First-principles data

Mg2Li2SbAs [P4mm] by SCAN -> calculated direct gap Eg,dir 1.118 eV
AlGa3Sb2As2 [Pmm2] by GW (G0W0@HSE06) -> calculated direct gap Eg,dir 1.083 eV
GaBP2 [R3m], biaxially strained by +1% in the (0001) plane by GW (G0W0@r2SCAN) -> calculated direct gap Eg,dir 2.037 eV
Ga2Tl2S3Te [P3m1], 2 GPa by HISS -> calculated direct gap Eg,dir 0.949 eV
SnMgPAs [I2_12_12_1] by HSE06 -> calculated direct gap Eg,dir 1.672 eV
Hg2ZnCdSTe3 [Amm2], biaxially strained by -2.4% in the (001) plane by HSE06 -> calculated direct gap Eg,dir 0.625 eV, E_strain 6.078 meV per atom, direction-averaged in-plane stress σip (positive for tension) -1.268 GPa
Al2B4N5Sb [R3], on the lattice of Al2B4N5As by LDA -> calculated direct gap Eg,dir 2.641 eV
Be2AsP7 [P1] by GGA-PBEsol -> calculated direct gap Eg,dir 0.365 eV
ZnLiRbS2 [I-4m2] by SCAN0 -> calculated direct gap Eg,dir 4.735 eV
CaF2 [Pnnm] by GGA-PBEsol -> calculated direct gap Eg,dir 6.836 eV [experiment: CaF2 (Fm-3m): smallest direct gap 12.1 eV (far-UV reflectance)]
SnPb2MgSe4 [C2/m], 1 GPa by M06-HF -> calculated direct gap Eg,dir 4.776 eV
monoclinic HfO2 [P21/c], +1.12% shear strain between [001] and [010] by GW (G0W0@r2SCAN) -> calculated direct gap Eg,dir 5.912 eV [experiment: unstrained HfO2 (monoclinic, P21/c): smallest direct gap 5.61 eV (powder, 300 K, diffuse reflectance)]
SnHf2S2Se4 [P3m1], biaxially strained by -3% in the (0001) plane by r2SCAN+D3(BJ) -> calculated direct gap Eg,dir 1.460 eV
AlGaSb2 [P3m1], under uniaxial strain of +1% in the [0001] direction by HSE06 -> calculated direct gap Eg,dir 0.804 eV, E_strain 0.996 meV per atom, uniaxial stress σ (positive in tension) 1.100 GPa
t-Se, under uniaxial strain of +1% in the [0001] direction by r2SCANh -> calculated direct gap Eg,dir 1.621 eV [experiment: unstrained Se (P3221): smallest direct gap 1.95 eV (at an unstated temperature)]
Zn2CdS3 [P3m1], 1.5 GPa by GW (G0W0@HSE06) -> calculated direct gap Eg,dir 3.094 eV
BSiPN4 [R3], +4.5% (10-10) biaxial strain, out-of-plane dimension fixed by sX-LDA -> calculated direct gap Eg,dir 5.311 eV
IrLiS2 [P3m1] by HSE06 -> calculated direct gap Eg,dir 2.487 eV
RbAu3S2 [P-3m1] by B1WC -> calculated direct gap Eg,dir 3.170 eV
RhAlCl6 [C2] by r2SCAN+D3(BJ) -> calculated direct gap Eg,dir 2.228 eV
Be2NaRbP2 [P4mm] by HSE06 -> calculated direct gap Eg,dir 1.461 eV
AlSc3N4 [Pm-3m] by QSGW -> calculated direct gap Eg,dir 1.537 eV
MgCO3 [P321], under uniaxial strain of +2% in the [0001] direction by MS0 -> calculated direct gap Eg,dir 5.988 eV
BeZn3Se3Te [R3m] by GW (G0W0@r2SCAN) -> calculated direct gap Eg,dir 2.097 eV
AlTlS2 [I-4m2], at the lattice parameters of KAlS2 by B3PW91 -> calculated direct gap Eg,dir 3.376 eV
YSH [P-6m2], biaxially strained by -0.8% in the (11-20) plane by r²SCAN -> calculated direct gap Eg,dir 2.529 eV
Ac2YTl3Te6 [C2/m], +2% biaxial strain in the (010) plane, other dimensions held by GGA-PBEsol -> calculated direct gap Eg,dir 1.480 eV
Li2Na2SeTe [P4mm] by HSE06 -> calculated direct gap Eg,dir 2.354 eV
KHBr2 [R-3m] by HSE06 -> calculated direct gap Eg,dir 5.623 eV, hole eff. mass (directional harmonic avg.) 1.480 mₑ, arithmetic mean of the Voigt and Reuss shear moduli 1.73 GPa, Young's modulus (Voigt–Reuss–Hill average) 4.88 GPa, single-crystal elastic constant C11 10.73 GPa, single-crystal elastic constant C12 7.09 GPa
Al3GaP2Sb2 [R3m], under +1.2% shear between [11-20] and [1-100] by B3PW91 -> calculated direct gap Eg,dir 0.863 eV
InCuSiS4 [I-4] by DD-RSH-CAM -> calculated direct gap Eg,dir 3.470 eV
Ag2SrSiTe4 [I222] by HSE06 -> calculated direct gap Eg,dir 0.307 eV, hole eff. mass (directional harmonic avg.) 0.254 mₑ